First-principles data

Task: estimate the PET-OMat-S (machine-learned potential) result for a PdSrSb(11-20) slab in P-6m2 (thickness t = 6.8 Å).
Answer: surface formation energy 0.76 J m⁻²

Q: What does HSE03 give for Pb at the Sb position in VZr6Sb2 in P31m (1-in-6 replacement)?
A: The DOS within ~0.4 eV of E_F is 0.696 states/eV per atom.

Task: estimate the GGA-PBEsol result for Si at the C position in Ti2MgC in R-3m (1-in-7 replacement).
Answer: substitution energy E_sub 2.71 eV

Task: estimate the SevenNet-0 (machine-learned potential) result for a neutral In antisite on the Y site in In2Y6CO in Fm-3m (30-atom cell, chemical potentials of the pure elements).
Answer: formation energy 1.14 eV

Q: What does HISS give for a barium titanium oxide(001) slab in C2/c (thickness t = 11.9 Å)?
A: The theoretical smallest valence-to-conduction band gap at the same k-point is 6.040 eV.
In the lab, bulk BaTiO3 (P4mm) shows a smallest direct gap of 3.05 eV (298 K, optical absorption).

Task: estimate the GGA-PBEsol result for Au5Hf in C2/m (remark: without LO-TO splitting).
Answer: highest-frequency Γ mode without LO–TO splitting 147 cm^-1

Q: What does HSE give for Ga4Zr4TiHf in P4/m?
A: The E_f is -0.61 eV/atom.

Task: estimate the GGA-PBEsol result for PtSbSe in P3m1.
Answer: DOS within ~0.2 eV of E_F 0.457 states/eV per atom, average Fermi velocity 7.080 10⁵ m/s, modulus of rigidity (Hill average) 16.40 GPa, E_VRH 45.63 GPa, C11 99.93 GPa and C12 62.96 GPa

Task: estimate the r²SCAN result for P at the S position (next to 6 Hf) in ZrHfCS in P-6m2 (1-in-8 replacement).
Answer: lattice parameter a 3.407 Å, c 12.11 Å, average bond length at the dopant site (6 nearest neighbors) 2.645 Å and ΔV_atom/V_atom 0.176 %

Q: What does r2SCAN+D3(BJ) give for an Y4N2STe2(010) slab in C2/m (thickness t = 7.9 Å)?
A: The theoretical bandgap energy is 1.68 eV.

Task: estimate the vdW-DF2 result for In9Zr2 in P-3m1.
Answer: DOS within ~0.4 eV of E_F 0.456 states/eV per atom

Q: What does r²SCAN give for wurtzite gallium(III) nitride?
A: The theoretical bandgap energy is 2.30 eV.
When it is measured, the band gap is 3.3 eV (wurtzite).

Q: What does rev-vdW-DF2 give for AlTa2 in I41/amd?
A: The DOS within ~0.4 eV of E_F is 0.540 states/eV per atom.

Task: estimate the r2SCAN+D3(BJ)-ATM+SOC result for the (100) surface of NbMo2Al8 in C2/m (4.5 Å film) (remark: doubtful: it includes the strain energy of another functional's geometry).
Answer: surface formation energy 2.38 J m⁻²

Q: What does r²SCAN give for CoUGe in Pnma (remark: doubtful)?
A: The net magnetic moment μ is 0.47 μB per atom.
In the lab, it shows a saturation moment per atom of 0.01667 μB (orthorhombic TiNiSi-type, single crystal).

Q: What does rSCAN give for Cd2PbRbCsSe4 in Cm?
A: The theoretical bandgap energy is 1.69 eV.

Task: estimate the r²SCAN result for Zn at the Ga position in GaSc3CN in P-3m1 (1-in-6 replacement).
Answer: substitution energy E_sub 0.72 eV

Q: What does HSE12s give for InScTe2 in R3m (remark: doubtful: the average over energy may be far from the value at the Fermi level itself, and can even change the other way)?
A: The DOS within ~0.4 eV of E_F is 0.176 states/eV per atom.

Task: estimate the HSE06+D3 result for a 2D sheet of SrO4Cl2 in Ccce (1L).
Answer: theoretical smallest valence-to-conduction band gap at the same k-point 4.884 eV

Q: What does PBEsol+DMFT give for Sn3CuAuCo in P-3m1?
A: The largest long-lived d-shell local moment in the paramagnetic state is 0.180 μB, the largest instantaneous d-shell magnetic moment is 1.371 μB and the m*/m_band is 1.231.

Task: estimate the rMS-RPBEl result for the (100) surface of Hf2TaSi2 in P4/mbm (16.9 Å film) (remark: doubtful: it includes the strain energy of another functional's geometry).
Answer: surface formation energy 2.68 J m⁻²

Q: What does HSE give for Hf at the Al position in aluminum diboride in P6/mmm (1-in-18 replacement) (remark: doubtful)?
A: The substitution energy E_sub is -1.80 eV.

Q: What does HSE give for a Ni2LaSi2(100) slab in P4/nmm (thickness t = 6.1 Å) (remark: doubtful: it includes the strain energy of another functional's geometry)?
A: The surface formation energy is 1.46 J m⁻².

Task: estimate the HSE result for P at the Sb position (site 3 of 4) in Al2GaIn3Sb6 in Pmm2 (1-in-24 replacement).
Answer: theoretical width of the largest electronic gap close to E_F 0.864 eV and theoretical highest occupied to lowest unoccupied eigenvalue gap 0.864 eV

Q: What does GGA-PBEsol give for PtNiCo8Ir2 in C2?
A: The net magnetic moment μ is 1.18 μB per atom.

Task: estimate the r²SCAN result for a neutral Sb-on-Ga antisite (site 4 of 4) in Ga2AsSb in P1 (32-atom cell).
Answer: average outward displacement of the defect's nearest neighbors 0.259 Å and maximum host-atom displacement 0.492 Å

Task: estimate the r2SCAN+SOC result for a neutral Ti vacancy defect (site 1 of 2) in MoVTi6C4 in R3m (supercell of 24 atoms).
Answer: DOS within ~0.4 eV of E_F 0.603 states/eV per atom

Q: What does SG4 give for a Ti2GeO6(010) slab in C2/c (thickness t = 12.3 Å)?
A: The theoretical bandgap energy is 3.11 eV.

Q: What does r²SCAN give for Gd substituting for Sc in 2H-ScCuO2 in P63/mmc (1 in 8)?
A: The theoretical width of the largest electronic gap close to E_F is 2.503 eV and the theoretical highest occupied to lowest unoccupied eigenvalue gap is 2.503 eV.
In the lab, undoped ScCuO2 (phase not stated) shows an optical gap of 3.3 eV.

Q: What does HSE give for Sr substituting for K in KNaHgTe2 in I-4m2 (1 in 9)?
A: The theoretical width of the largest electronic gap close to E_F is 0.648 eV and the theoretical highest occupied to lowest unoccupied eigenvalue gap is 0.000 eV.

Task: estimate the r²SCAN result for a neutral Ga interstitial in BaAuZn2Ga in I4mm (25-atom cell).
Answer: maximum host-atom displacement 2.525 Å

Q: What does OFR2 give for a neutral Ni antisite on the Au site in AuNi3La2As4 in P-4m2 (supercell of 40 atoms)?
A: The DOS within ~0.4 eV of E_F is 0.474 states/eV per atom.